HSE06+D3(BJ) gives V3Te4Se2 (P3m1) a DOS within ~0.2 eV of E_F of 0.123 states/eV per atom, a DOS spin polarization near E_F of 40.80 % and a maximum spin magnetic moment on a single atom of 1.379 Bohr magnetons.
AM05 predicts that La2Ti2HfZrPt4 (C222) has a DOS within ~0.2 eV of E_F of 0.770 states/eV per atom.
DFT (PBEsol) predicts that Zr3Co2Cu (P4/mmm) (+1% (001) biaxial strain, out-of-plane dimension fixed) has a DOS within ~0.2 eV of E_F of 0.946 states/eV per atom, a strain energy of 2.704 meV per atom and an average in-plane stress (tensile positive) of 3.260 GPa.
vdW-DF-cx predicts that Zr4TaN4 (I4/m) (ε_biax = +1% in the (001) plane) has a DOS within ~0.2 eV of E_F of 0.342 states/eV per atom.
DFT (PBEsol) predicts that Mo4AlGeC2 (P-6m2) has a DOS within ~0.2 eV of E_F of 0.555 states/eV per atom.
DFT (PBEsol) predicts that LaYCu4Si4 (Cmmm) has a DOS within ~0.2 eV of E_F of 0.246 states/eV per atom.
r2SCAN+rVV10 predicts that NaLi2MoO4 (I-42m) (same cell size and shape as NaLi2CrO4) has a DOS within ~0.2 eV of E_F of 0.180 states/eV per atom, a DOS spin polarization near E_F of 99.99 % and a maximum spin magnetic moment on a single atom of 0.777 Bohr magnetons.
GAM predicts that CuFe3PtNi (Pmm2) (pressure: 2.5 GPa) has a DOS within ~0.2 eV of E_F of 0.636 states/eV per atom, a DOS spin polarization near E_F of -55.03 % and a maximum spin magnetic moment on a single atom of 2.910 Bohr magnetons.
mTASK predicts that MgPd4Ag4 (I4/mmm) has a DOS within ~0.2 eV of E_F of 0.282 states/eV per atom.
r2SCAN-L gives Pt5InAl4 (P4/mmm) a DOS within ~0.2 eV of E_F of 0.296 states/eV per atom.
DFT (PBEsol) predicts that NiCu4Al2 (R-3m) (ε_[11-20] = +1.6%, uniaxial) has a DOS within ~0.2 eV of E_F of 0.373 states/eV per atom, a strain energy of 0.911 meV per atom and a σ_uniaxial (tensile > 0) of 1.678 GPa.
HSE12 predicts that TiBi (P213) (on the lattice of ZrBi) has a DOS within ~0.2 eV of E_F of 0.432 states/eV per atom, a Hill-averaged shear modulus G_H of 9.80 GPa, a modulus of elasticity (Hill average) of 27.58 GPa, a single-crystal elastic constant C11 of 82.55 GPa, a single-crystal elastic constant C12 of 33.43 GPa and a single-crystal elastic constant C44 of 4.70 GPa.
DFT (r2SCAN) predicts that Mn5Co (Amm2) has a DOS within ~0.2 eV of E_F of 1.207 states/eV per atom.
DFT (PBEsol) gives pyrolusite (manganese dioxide) (ε_biax = +0.75% in the (001) plane) a DOS within ~0.2 eV of E_F of 0.248 states/eV per atom, a maximum spin magnetic moment on a single atom of 2.136 Bohr magnetons, a strain energy of 1.389 meV per atom and an average in-plane stress (tensile positive) of 3.263 GPa. As measured, unstrained MnO2 (rutile, P42/mnm) has an ordered moment of 2.34 μB (for Mn, neutron scattering).
DFT (r2SCAN) gives La2Ni3 (Cmce) (uniaxial [001] strain of +2%, laterally clamped) a DOS within ~0.2 eV of E_F of 0.819 states/eV per atom, a strain energy of 2.142 meV per atom and a σ_uniaxial (tensile > 0) of 1.970 GPa.
OFR2 gives Ba2CuOsO6 (I4/m) a DOS within ~0.2 eV of E_F of 0.676 states/eV per atom, a DOS spin polarization near E_F of 54.82 % and a maximum spin magnetic moment on a single atom of 0.881 Bohr magnetons.
DFT (PBEsol) gives Lu2MnIr4As3 (P-4m2) (on the lattice of La2MnIr4As3) a DOS within ~0.2 eV of E_F of 0.497 states/eV per atom, a DOS spin polarization near E_F of 0.85 % and a maximum spin magnetic moment on a single atom of 2.261 Bohr magnetons.
optB88-vdW predicts that Mn2Au3 (I4/mmm) has a DOS within ~0.2 eV of E_F of 0.454 states/eV per atom, a DOS spin polarization near E_F of -32.64 % and a maximum spin magnetic moment on a single atom of 3.906 Bohr magnetons.
WC predicts that YC (Cmcm) (on the lattice of YB) has a DOS within ~0.2 eV of E_F of 0.505 states/eV per atom and an average Fermi velocity of 4.511 10⁵ m/s.
HSEsol gives ScCu2GeP (I4mm) (same cell size and shape as YCu2GeP) a DOS within ~0.2 eV of E_F of 0.425 states/eV per atom.
optB88-vdW gives AgZnBi (C2/m) a DOS within ~0.2 eV of E_F of 0.270 states/eV per atom.
revTPSS predicts that Ta6Mo (I4/mmm) (pressure: 1.5 GPa) has a DOS within ~0.2 eV of E_F of 1.180 states/eV per atom.
hybrid DFT (HSE06) predicts that IrPt (I41/amd) has a DOS within ~0.2 eV of E_F of 0.758 states/eV per atom and an average Fermi velocity of 6.083 10⁵ m/s.
DFT (PBEsol) gives Sc3Ir2Ag3 (P-62m) a DOS within ~0.2 eV of E_F of 0.469 states/eV per atom, a Hill-averaged shear modulus G_H of 46.67 GPa, a modulus of elasticity (Hill average) of 123.9 GPa, a single-crystal elastic constant C11 of 192.4 GPa, a single-crystal elastic constant C12 of 96.27 GPa and a single-crystal elastic constant C13 of 90.47 GPa.
hybrid DFT (HSE06) gives TaNb4VC3 (Cm) a DOS within ~0.2 eV of E_F of 0.273 states/eV per atom.
DFT (PBEsol) gives Sc2ZrTaN4 (P2/m) (+2.25% uniaxial strain along [001], other dimensions held) a DOS within ~0.2 eV of E_F of 0.275 states/eV per atom, a strain energy of 7.740 meV per atom and a σ_uniaxial (tensile > 0) of 10.00 GPa.
r2SCAN+D3(BJ) gives CaAs (Fm-3m) a DOS within ~0.2 eV of E_F of 1.572 states/eV per atom and an average Fermi velocity of 2.854 10⁵ m/s.
DFT (r2SCAN) predicts that AuCuO2 (R-3m) (same cell size and shape as YCuO2) has a DOS within ~0.2 eV of E_F of 0.560 states/eV per atom and an average Fermi velocity of 2.904 10⁵ m/s.
DFT (PBEsol) predicts that TaMoRuRh5 (Pmm2) (same cell size and shape as TaMoRuCo5) has a DOS within ~0.2 eV of E_F of 0.463 states/eV per atom.
DFT (LDA) gives MoW2Ge (Ama2) a DOS within ~0.2 eV of E_F of 0.486 states/eV per atom.
MS-PBEl gives Ta3WS6 (R3) (+1.6% uniaxial strain along [11-20]) a DOS within ~0.2 eV of E_F of 0.516 states/eV per atom.
OFR2 gives HfZr4Zn5 (P4/mmm) (ε_[100] = +0.8%, uniaxial) a DOS within ~0.2 eV of E_F of 0.280 states/eV per atom.